Simulation summary

When VCrO3 (space group P1) is calculated with r2SCAN+U, the atomic volume is 9.9 A^3/atom.
We ran DFT (r2SCAN) on Ag4La3Si4 (space group Immm) and found that its formation energy from the elements is -0.55 eV/atom.
When C11H8IN3O (space group P-1) is calculated with r2SCAN+rVV10, the band gap pressure coefficient is -135 meV/GPa, the calculated band-gap deformation potential dE_g/d ln V is 1.72 eV, the calculated volume deformation potential of the minimum direct band gap is 1.66 eV and the incompressibility K is 12.8 GPa.
We ran DFT (r2SCAN) on GaNi2 (space group P-3m1) and found that its density of states at the Fermi energy is 0.46 per eV per atom.
When β-AuTi3 (space group Pm-3n) is calculated with DFT (r2SCAN), the colour parameter L* is 84, the redness (a*) is 1, the b* is 12 and the chroma in the CIE L*a*b* colour space is 12.
When PtCu6Au (space group P4/mmm) is calculated with DFT (r2SCAN), the density of states at the Fermi energy is 0.23 per eV per atom.
When CaPd2PtB (space group P4mm) is calculated with DFT (r2SCAN), the electron occupation of the 4d subshell per palladium atom is 9.3, the centre of gravity of the occupied Pd 4d states with respect to the Fermi energy is -3.18 eV, the electron occupation of the 5d subshell per platinum atom is 9.1, the centre of gravity of the occupied Pt 5d states with respect to the Fermi energy is -3.33 eV, the electron occupation of the 2p subshell per boron atom is 2.5 and the centre of gravity of the occupied B 2p states with respect to the Fermi energy is -4.08 eV.
When CaLaNi6Pd2B2 (space group P6/mmm) is calculated with DFT (r2SCAN), the electron occupation of the 4d subshell per palladium atom is 9.3, the centre of gravity of the occupied Pd 4d states with respect to the Fermi energy is -3.11 eV, the electron occupation of the 2p subshell per boron atom is 2.8 and the centre of gravity of the occupied B 2p states with respect to the Fermi energy is -4.35 eV.
In the lab, KH (Fm-3m) shows a bulk modulus of 15.6 GPa (powder, high-pressure X-ray diffraction). We ran DFT (r2SCAN) on KH (space group Fm-3m) and found that its band gap pressure coefficient is 8.9 meV/GPa, its calculated band-gap deformation potential dE_g/d ln V is -0.13 eV, its calculated volume deformation potential of the minimum direct band gap is -0.13 eV and its incompressibility K is 14.5 GPa.
We ran DFT (r2SCAN) on Ca6Si2Sb (space group Immm) and found that its number of electrons outside the atoms per formula unit is 1.24.
When InAu2Cu2 (space group C2/m) is calculated with DFT (r2SCAN), the mean Bader charge on copper atoms is 0.19 e, the mean Bader charge on gold atoms is -0.56 e and the mean Bader charge on indium atoms is 0.74 e.
When AlZrPt2 (space group P63/mmc) is calculated with DFT (r2SCAN), the absolute value of the nuclear quadrupole coupling constant of aluminum is 14.0 MHz and the highest pure quadrupole resonance frequency of aluminum is 4.20 MHz.
When PdRhCr4 (space group F-43m) is calculated with DFT (r2SCAN), the mean Bader charge on chromium atoms is 0.38 e, the mean Bader charge on rhodium atoms is -0.79 e and the mean Bader charge on palladium atoms is -0.73 e.
We ran DFT (r2SCAN) on Ir3FeLa2P4 (space group P-4m2) and found that its atomic volume is 17.0 A^3/atom.
We ran DFT (r2SCAN) on YNd2Li3Se6 (space group C2/m) and found that its energy separation between the two highest valence bands is 0.12 eV.
When AuCu4Ge (space group Imma) is calculated with DFT (r2SCAN), the main component V_zz of the EFG tensor at Ge is -9.68 ×10²¹ V/m², the η_Q(Ge) is 0.63, the absolute value of the nuclear quadrupole coupling constant of germanium is 45.9 MHz and the highest pure quadrupole resonance frequency of germanium is 7.40 MHz.
When Y2CaF8 (space group C2/m) is calculated with DFT (r2SCAN) (remark: elastically unstable), the ρ is 4.42 g/cc.
We ran r2SCAN+rVV10 on C10H6ClNO2 (space group P21/c) and found that its formation energy from the elements is -0.08 eV/atom.
We ran hybrid DFT (HSE06) on Ca6Sb3P (space group P21/c) and found that its calculated direct band gap is 1.51 eV, its calculated band gap in the presence of spin-orbit coupling is 1.44 eV and its calculated direct gap E_g,dir with spin-orbit coupling included is 1.44 eV.
We ran DFT (r2SCAN) on HfTaSi (space group I4/mmm) and found that its mean Bader atomic volume of hafnium is 15.3 Å3, its mean Bader atomic volume of tantalum is 16.2 Å3 and its mean Bader atomic volume of silicon is 21.6 Å3.
We ran r2SCAN+rVV10 on C14H18O3 (space group P1) and found that its hole effective mass at 9° from the b axis is 23 m_0.
When PuLa3S4 (space group C2/m) is calculated with DFT (r2SCAN), the magnitude of the Pu spin magnetic moment with spin-orbit coupling is 4.84 μB.
We ran r2SCAN+rVV10 on Sr2GeTe4 (space group Ama2) and found that its ΔE_hull is 34 meV per atom, its cohesion energy is 3.72 eV/atom, its ρ is 5.09 g/cc and its formation energy E_f calculated with spin–orbit coupling (SOC) is -1.146 eV/atom.
We ran DFT (r2SCAN) on Ir2TaMg (space group Pmmm) and found that its real part of the dielectric constant at a wavelength of 633 nm is 7.4 and its imaginary permittivity ε″ at 633 nm is 20.